Ti2Pt2InSb [I-42d] / r2SCAN / volume 19.8 Å³/atom
orthorhombic ZrTi2Co2Si3 [Cmcm, No. 63] / HSE12s / volume 13.8 Å³/atom
monoclinic Tl2Cu2HfS4 [C2/m, No. 12] / r2SCAN / volume 21.0 Å³/atom
monoclinic Ba2Sr2N2FBr [P2/m, No. 10] / HSE06 / volume 24.1 Å³/atom
monoclinic MgCdHf2Pt3 [Pm, No. 6] / HSE06 / volume 18.8 Å³/atom
L12 Pd3Cu / r²SCAN+rVV10 / volume 13.9 Å³/atom
rhombohedral BaRhZn2 [R3m, No. 160] / PET-OMat-S (machine-learned potential) / volume 24.6 Å³/atom
monoclinic Pb6Sn2Te3S5 [Cm, No. 8] / r2SCAN / volume 30.2 Å³/atom
hexagonal Ti2CSb [P6_3/mmc, No. 194] / MACE-MPA-0 (machine-learned potential) / volume 15.0 Å³/atom
monoclinic CdC4N2H4Cl2 [C2/m, No. 12] / HSE06 / volume 14.2 Å³/atom [expt.: volume = 12.78 Å³/atom (295 K, diffraction)]
orthorhombic RuPd5Pt3 [Imm2, No. 44] / PBEsol (remark: doubtful: the cells may be in different spin or electronic states, so their differences needn't come from the stated change) / volume 14.6 Å³/atom
rhombohedral CaYSeS [R3m, No. 160] / r²SCAN+rVV10 / volume 23.0 Å³/atom
trigonal Rb2LiMnH6 [P-3m1, No. 164] / r2SCAN / volume 14.7 Å³/atom
cubic Ag3AuSn4Sb4 [P-43m, No. 215] / HSE06 / volume 26.4 Å³/atom
1T-NbS2 [P-3m1, No. 164] / rVV10 / volume 19.9 Å³/atom
monoclinic SnPb5SeTe2S3 [Pm, No. 6] / r2SCAN / volume 30.9 Å³/atom
rhombohedral V4Mo3 [R-3m, No. 166] / r2SCAN / volume 14.2 Å³/atom
monoclinic Ti10BC5Si4 [P2/m, No. 10] / r2SCAN / volume 12.5 Å³/atom
monoclinic Ti4C3As [C2/m, No. 12] / SCAN+rVV10 / volume 11.6 Å³/atom
WO2 [Fddd] / SOGGA11 / volume 10.9 Å³/atom [expt.: WO2 (P21/c): volume = 11.09 Å³/atom (diffraction)]
Ta4Mo3 [R3m] / PBEsol / volume 16.5 Å³/atom
rhombohedral FrRhF6 [R-3, No. 148] / PBEsol / volume 18.5 Å³/atom
tetragonal Ta2WCu [P4/mmm, No. 123] / PET-OMat-S (machine-learned potential) / volume 16.2 Å³/atom
monoclinic Cd8Hg2Te3SSe6 [Pm, No. 6] / PBEsol / volume 29.7 Å³/atom